Computed values

Crystal	Symmetry	System	Method	Remark	Result	measured
monoclinic MoCrSi2 (molybdenum chromium silicide)	P2_1, no. 4	(001) in-plane biaxial strain of -2.4%, no out-of-plane cell relaxation	DFT (PBE)	doubtful	highest spin magnetic moment among all atomic sites 1.149 μB	-
hexagonal Sc2InAlO6 (scandium indium aluminum oxide)	P-6m2, no. 187	same cell size and shape as Sc2YAlO6	SCAN	-	electron band mass 0.56 m₀	-
MgZn2Se3	P3m1	-	DFT (r2SCAN)	-	electron band mass 0.15 m₀	-
Ca2SnO4	Pbam	on the lattice of Ca2PbO4	BLYP	doubtful	mh* (harmonic average over directions) 2.181 m₀	-
orthorhombic HfZr2N3 (hafnium zirconium nitride)	Immm, no. 71	(100) in-plane biaxial strain of +2%, no out-of-plane cell relaxation	DFT (r2SCAN)	-	D(E) averaged from about 0.2 eV below to about 0.2 eV above EF 0.328 states/eV per atom; elastic strain energy 18.15 meV per atom; average of the two in-plane principal stresses (tension taken as positive) 11.54 GPa	-
monoclinic Ir-Pt-Cu-Al compound Ir2PtCuAl4	Pm, no. 6	+1% [100] uniaxial strain	DFT (PBE)	-	first-shell Cu bond distance (max.) 2.900 Å; mean lateral strain ε_lat -0.377 %	-
Al4PSb3	Amm2	-	DFT (PBE)	-	density ρ 3.781 g/cm^3; average nearest-neighbor distance 2.550 Å; cell length a 4.277 Å; b lattice parameter 8.561 Å; c lattice constant 12.10 Å; Al-site bond length averaged over the 4 nearest neighbours 2.623 Å	-
cubic Ti-W-Co compound TiWCo4	F-43m, no. 216	-	DFT (PBE)	-	D(E) averaged from about 0.2 eV below to about 0.2 eV above EF 1.596 states/eV per atom; spin polarization near the Fermi level -15.72 %; highest spin magnetic moment among all atomic sites 0.413 μB	-
SrNi2Ge2	I4/mmm	-	DFT (PBEsol)	-	density ρ 6.708 g/cm^3; average nearest-neighbor distance 2.530 Å; cell length a 4.128 Å; c lattice constant 10.18 Å; Sr-site bond length averaged over the 18 nearest neighbours 3.306 Å	a = 4.181, c = 10.251 Å (powder XRD)
rhombohedral ordered ZnS0.5Se0.5	R3m, no. 160	+1.6% [0001] uniaxial strain	HSE06@PBE	-	computed Eg^dir 2.479 eV	-
WSSe	P-6m2	-	r²SCAN+rVV10	doubtful: it includes the strain energy of another functional's geometry	E_f -0.8 eV per atom	-
trigonal Zn3S2Te	P3m1, no. 156	(0001) biaxial strain, ε = -2%	DFT-LDA	-	mean atomic volume 21 A^3/atom	-
2H-SiC	P6_3mc, no. 186	-1% [1-100] uniaxial strain	DFT (PBE)	-	cell length a 3.070 Å; c lattice constant 5.078 Å; density ρ 3.193 g/cm^3; average nearest-neighbor distance 1.883 Å; shortest Si–neighbor distance in the first coordination shell 1.883 Å; first-shell Si bond distance (max.) 1.906 Å	unstrained SiC (2H wurtzite, P63mc): density = 3.2 g/cm³ (single crystal, X-ray density, X-ray diffraction); unstrained SiC (2H, P63mc): a = 3.08 Å (approximate value)
orthorhombic BaMgOS	Cmcm, no. 63	-	MACE-MPA-0 (machine-learned potential)	without LO-TO splitting	top zone-centre optical mode 628 cm-1	-
orthorhombic In4NP2As	Amm2, no. 38	under an applied pressure of 8 GPa	DFT (PBEsol)	-	D(E) averaged from about 0.2 eV below to about 0.2 eV above EF 0.110 states/eV per atom	-
rhombohedral GaInAsSb	R3m, no. 160	-	optB86b-vdW	-	E_f -0.1 eV per atom	-
trigonal In3GaTe2Se2	P3m1, no. 156	-	r²SCAN+D3(BJ)	-	E_f -0.5 eV per atom	-
orthorhombic GeSi2O6	C222, no. 21	-	DFT (PBEsol)	-	cell length a 5.143 Å; b lattice parameter 9.045 Å; c lattice constant 5.667 Å; density ρ 2.832 g/cm^3; average nearest-neighbor distance 1.630 Å; shortest Si–neighbor distance in the first coordination shell 1.615 Å	-
TaZrSe4	P-3m1	-	PBE+D3(BJ)	-	E_f -1.0 eV per atom	-
V4CN3	P3m1	-2.25% uniaxial strain along [11-20]	MACE-MPA-0 (machine-learned potential)	doubtful: it relaxed to a cell whose proportions differ from the given one's by over 8%	mean atomic volume 11 A^3/atom	-
GaBi	P63mc	on the lattice of GaSb	DFT (PBEsol)	-	average nearest-neighbor distance 2.644 Å; Bi-site bond length averaged over the 4 nearest neighbours 2.646 Å	-
cubic NaPb2O6I	Fm-3m, no. 225	-	DFT (PBE)	-	mean atomic volume 14 A^3/atom	-
cubic Cu3AgBr4 (copper silver bromide)	P-43m, no. 215	(001) biaxial strain, ε = -1%	DFT (PBE)	-	density ρ 5.057 g/cm^3; average nearest-neighbor distance 2.522 Å; shortest Ag–neighbor distance in the first coordination shell 2.701 Å; first-shell Ag bond distance (max.) 2.701 Å; (001) out-of-plane strain 1.544 %	-
wurtzite GaP	P63mc	+0.5% uniaxial strain along [1-100]	PW91	-	electron band mass 0.18 m₀	GaP (F-43m): electron mass = 0.25 m_e (n-type, cyclotron mass, B along [100], pulsed-field cyclotron resonance)